Calculations on OsBe3 in Fm-3m with r²SCAN yield a net magnetic moment of 0.0 μB/atom.
With r²SCAN, we obtain for tetragonal NaLi2Cl3 in No. 136 a volume of 24 Å³/atom.
Calculations on trigonal indium(III) hydroxide in No. 157 with r²SCAN+rVV10 yield a density of 4.01 g/cm³, an energy above competing phases of 71 meV/atom and a cohesive energy of 3.94 eV/atom. In the lab, In(OH)3 (dzhalindite, Im-3) shows a density of 4.34 g/cm³.
Calculations on Ca4SbAsO in Pnma with r²SCAN+rVV10 yield a calculated least direct gap of 1.74 eV.
With r²SCAN, we obtain for Fe3As in P63/mmc a formation energy of 0.0 eV/atom.
With GGA-PBEsol, we obtain for trigonal Cs13Fe2O5 in No. 150 a volume of 64 Å³/atom.
With r²SCANh, we obtain for cubic Lu3Sb5O12 in No. 217 a calculated band gap of 4.2 eV.
Calculations on monoclinic rubidium perchlorate in No. 11 with r²SCAN yield a volume of 17 Å³/atom. Measurements on RbClO4 (Pnma) find a volume of 16.82 Å³/atom (diffraction).
With r²SCAN, we obtain for Mn2HfIn in Fm-3m a formation energy of -0.1 eV/atom.
With r²SCAN+rVV10, we obtain for rhombohedral LaPI6 in No. 146 (ISPIN = 1) a volume of 41 Å³/atom.
With GGA-PBE, we obtain for orthorhombic Sc8Zr2Al3Si7 in No. 38 a net magnetic moment of 0.0 μB/atom.
With optB86b-vdW, we obtain for 2H-lead diiodide a formation energy of -0.6 eV/atom. Experiment gives it a formation enthalpy of -175.5 kJ/mol (standard enthalpy quoted from a thermochemical table).
Calculations on InBr in Cmcm with r²SCAN+rVV10 yield a volume of 31 Å³/atom. Experimentally, InBr (Cmcm) has a volume of 32.67 Å³/atom (diffraction).
With r²SCAN+U, we obtain for trirutile cobalt(II) antimonate a density of 6.50 g/cm³ and an energy above competing phases of -136 meV/atom.
With r²SCAN, we obtain for rhombohedral Cs2Ag3ZrF12 in No. 166 a largest atomic moment of 0.53 μB, a magnetisation of 0.03 T and a lead of parallel spins over the best other order of -88 meV per magnetic atom.
With r²SCAN, we obtain for orthorhombic GdBiCr2O6 in No. 26 (remark: the magnetic order is undecided) a largest atomic moment of 6.86 μB, a magnetisation of 0.00 T and a lead of parallel spins over the best other order of -32 meV per magnetic atom.